First-principles data

Calculations on the (0001) facet of hcp Ag (P63/mmc) (19.1 Å thick) with LDA+SOC yield a DOS near E_F (about ±0.2 eV) of 0.300 states/eV per atom.

With PBE+D3(BJ), we obtain for a freestanding sheet of Hf3S5Te (R3) (1-layer slab) a formation energy of -1.45 eV/atom.

Calculations on MgCdS2 (P3m1) with HSE yield a calculated minimum direct band gap of 2.981 eV.

With r²SCAN, we obtain for the (001) facet of HfTa2Ge6 (C222) (20.5 Å thick) a calculated VBM–CBM gap of 0.00 eV.

With GGA-PBEsol, we obtain for LuAlO3 (R3c) a largest normal-mode wavenumber at the simulation cell's Brillouin-zone center of 732.5 cm⁻¹.

With SevenNet-0 (machine-learned potential), we obtain for the (010) surface of CoCuSi2 (Pmc21) (11.5 Å film) a specific surface energy of 1.37 J m⁻².

With PET-OMAD-S (machine-learned potential), we obtain for a neutral Hf vacancy in Ti2HfCN2 (P3m1) (24-atom cell, from the pure elements) a formation energy of 5.45 eV.

With vdW-DF-cx, we obtain for a sheet of 3R-WS2 (R3m) (5 layers) (remark: doubtful) an EA of 4.25 eV.

With GGA-PBEsol, we obtain for the (100) facet of PtNiGeSi (P21) (4.9 Å thick) a DOS near E_F (about ±0.2 eV) of 0.356 states/eV per atom.

Calculations on neutral antisite Mg on the Zn sublattice (MgZn) in MgZnSn2O6 (R3) (relative to the pure elements, supercell of 40 atoms) with MACE-MPA-0+D3(BJ) (machine-learned potential) yield a formation energy of -2.99 eV.

Calculations on the (010) facet of NbWSi4 (Cmmm) (4.0 Å thick) with GGA-PBE yield an average nearest-neighbour interatomic distance of 2.505 Å, a height difference between the highest and lowest nuclei in the film of 2.453 Å and a minimum atomic pair distance r_min of 2.453 Å.

Calculations on the (111) facet of bcc Fe (Im-3m) (5.6 Å thick) with GGA-PBEsol yield a WF of 4.10 eV. In experiments on the (111) surface of Fe (Im-3m), the work function is 4.81 eV ((111) face).